First-principles data

We ran r²SCAN on La2Ni3PdAu3 (Cm) (remark: doubtful: the cell and its end members may not have kept one structure) and found that its energy of mixing from La2Ni3Pd4 and La2Ni3Au4 in the Fmmm structure is -10.30 meV/atom. We ran HSE on a (110)-oriented Eu2RuH6 surface (Fm-3m) (t_film = 7.8 Å) and found that its net magnetic moment is 1.6 μB/atom. When a Rh_Si center in B20 NiSi (1 of 16 replaced) is calculated with HSE, the substitution energy is -2.3 eV. When Ni substituting for Cu (next to 3 Ag and 9 Cu) in Co2AgCu3 (P3m1) (8.33% Ni) is calculated with r²SCAN, the lattice constant a is 2.593 Å, the lattice constant c is 12.64 Å, the mean distance from the doped site to its 12 nearest neighbours is 2.609 Å and the change in volume per atom is -0.344 %. We ran HSE on FeZn (P4/mmm) and found that its density of states within about 0.2 eV of the Fermi level is 0.331 states/eV per atom, its spin polarisation near the Fermi level is -34.02 % and its largest spin moment on one atom is 3.049 μB. When VMoO5 (P4/n) is calculated with HSE (remark: doubtful), the largest spin moment on one atom is 0.979 μB. Measurements on it find an ordered moment of 0.41 μB (for V, 2 K, neutron powder diffraction). When a two-dimensional crystal of NbS2H is calculated with HSEsol, the electron affinity is 4.1 eV. When a Sb_Se center in MgCdSe2 (P-4m2) (1 of 16 replaced) is calculated with DD-r²SCANH, the calculated gap between filled and empty levels is 1.365 eV, the net spin moment of the cell is 1 μB and the largest spin moment on one atom is 0.446 μB. When an In_Tl center (site 1 of 2) in CsRbTl2I4 (P2/m) (1 of 8 replaced) is calculated with HSE, the lattice constant a is 9.029 Å, the lattice constant b is 5.208 Å, the lattice constant c is 9.035 Å, the mean distance from the doped site to its 6 nearest neighbours is 3.618 Å and the change in volume per atom is -0.120 %. When a neutral Mg_Y center in SrMg9Y2 (R-3m) (calculated in a cell of 48 atoms) is calculated with DFT-LDA, the density of states within about 0.4 eV of the Fermi level is 0.792 states/eV per atom. When an Ag_Mn center in MnGaGe (P4/nmm) (1 of 8 replaced) is calculated with PBEsol+SOC, the density of states within about 0.4 eV of the Fermi level is 0.578 states/eV per atom and the largest orbital moment on one atom, in size is 0.031 μB. When a (11-20)-oriented GePbC surface (P-3m1) (t_film = 7.7 Å) is calculated with r²SCAN, the work function is 4.3 eV.